{"compound": "rhombohedral In₂Ga₂AlP₅", "space_group": "R3m, #160", "method": "DFT-HSE06", "calculated band gap [eV]": 1.76}
{"compound": "monoclinic Sr₂LaNbO₆", "space_group": "C2/m, #12", "method": "DFT-r2SCAN", "remark": "doubtful", "me* [m_0]": 0.94}
{"compound": "BeO", "space_group": "P63/m", "method": "DFT-PBEsol", "calculated band gap [eV]": 6.44, "lab value": "BeO (wurtzite, P63mc): band gap 10.6 eV"}
{"compound": "trigonal Fe₇Al₂", "space_group": "P3̄m1, #164", "system": "biaxially strained by +1.2% in the (0001) plane", "method": "HSE12s", "V/N [A^3/atom]": 13.6}
{"compound": "TiMo2AlC2", "space_group": "P63/mmc", "method": "DFT-PBEsol", "V/N [A^3/atom]": 11.9}
{"compound": "tetragonal Ta₄WRu", "space_group": "P4/mmm, #123", "method": "TPSS", "V/N [A^3/atom]": 16.8}
{"compound": "chalcopyrite CuGaS₂", "space_group": "I4̄2d, #122", "system": "uniaxial strain ε = -1% along [110]", "method": "DFT-r2SCAN", "min. optical phonon freq. at Γ (imag. as negative) [cm^-1]": 83.75}
{"compound": "tetragonal MnFe₂Ni", "space_group": "I4/mmm, #139", "method": "DFT-r2SCAN", "remark": "doubtful: it relaxed to a cell whose proportions differ from the given one's by over 8%", "formation enthalpy [eV per atom]": 0.01}
{"compound": "trigonal Ba₃Sc₃Ge₂SbO₁₄", "space_group": "P321, #150", "method": "optB86b-vdW", "remark": "doubtful: it includes the strain energy of another functional's geometry", "formation enthalpy [eV per atom]": -2.86}
{"compound": "tetragonal InSc", "space_group": "P4/mmm, #123", "method": "PBEsol+SOC", "density of states within about 0.2 eV of the Fermi energy [states/eV per atom]": 0.983}
{"compound": "tetragonal SrCo₂GeP", "space_group": "I4mm, #107", "method": "DFT-r2SCAN", "ρph(300 K) in the ab plane [micro-ohm cm]": 22.30, "c-axis electron-phonon resistivity at 300 K [micro-ohm cm]": 48.98, "EPC constant λ": 0.277, "electron mean free path λ (300 K) [nm]": 7.130}
{"compound": "tetragonal Co₃SiAl₂", "space_group": "P4/mmm, #123", "method": "SCAN", "total magnetic moment per atom [μ_B/atom]": 0.26}
{"compound": "tetragonal Na₂HgTe₂", "space_group": "I4/mmm, #139", "method": "r2SCAN+D3(BJ)", "V/N [A^3/atom]": 35.5}
{"compound": "trigonal Ca₂MgTe₃", "space_group": "P3̄m1, #164", "method": "DFT-r2SCAN", "me* [m_0]": 0.39}
{"compound": "rhombohedral CaLa₂Ir", "space_group": "R3m, #160", "system": "at 4 GPa", "method": "DFT-HSE06", "density of states within about 0.2 eV of the Fermi energy [states/eV per atom]": 0.975, "mean Fermi velocity ⟨vF⟩ [10⁵ m/s]": 3.320}
{"compound": "orthorhombic YGaAl₃N₅", "space_group": "Imm2, #44", "system": "biaxially strained by +1.5% in the (100) plane", "method": "DFT-r2SCAN", "unit cell dimension a [Å]": 3.203, "length of lattice vector b [Å]": 3.278, "c-axis lattice parameter [Å]": 23.26, "calculated density [g/cc]": 4.211, "average nearest-neighbour interatomic distance [Å]": 1.961, "shortest Y nearest-neighbour distance [Å]": 2.216}
{"compound": "In4PN3", "space_group": "P-43m", "method": "DFT-PBEsol", "V/N [A^3/atom]": 17.7}
{"compound": "A15 Ta₃Sn", "system": "uniaxial strain ε = -0.5% along [111]", "method": "r2SCAN-L", "density of states within about 0.2 eV of the Fermi energy [states/eV per atom]": 1.171}
{"compound": "orthorhombic YRhPtAu", "space_group": "Pmmm, #47", "method": "r2SCAN+SOC", "formation enthalpy [eV per atom]": -0.81}
{"compound": "Pb2FeNbO6", "space_group": "P4/mmm", "method": "DFT-HSE06", "remark": "without LO-TO splitting", "top zone-centre optical mode [cm^-1]": 724}
{"compound": "CsHg2GaSe4", "space_group": "I222", "method": "DFT-PBEsol", "remark": "without LO-TO splitting", "top zone-centre optical mode [cm^-1]": 243}
{"compound": "tetragonal CaAl₂S₄", "space_group": "P4̄2m, #111", "method": "mTASK", "me* [m_0]": 0.50}
{"compound": "La3Ag2Al", "space_group": "P-3m1", "method": "DFT-PBEsol", "formation enthalpy [eV per atom]": -0.26}
{"compound": "tetragonal ScSbSe", "space_group": "P4/nmm, #129", "system": "uniaxial strain ε = +4.5% along [001]", "method": "HISS+SOC", "density of states within about 0.2 eV of the Fermi energy [states/eV per atom]": 0.343, "axial stress under uniaxial loading (tensile positive) [GPa]": 4.196}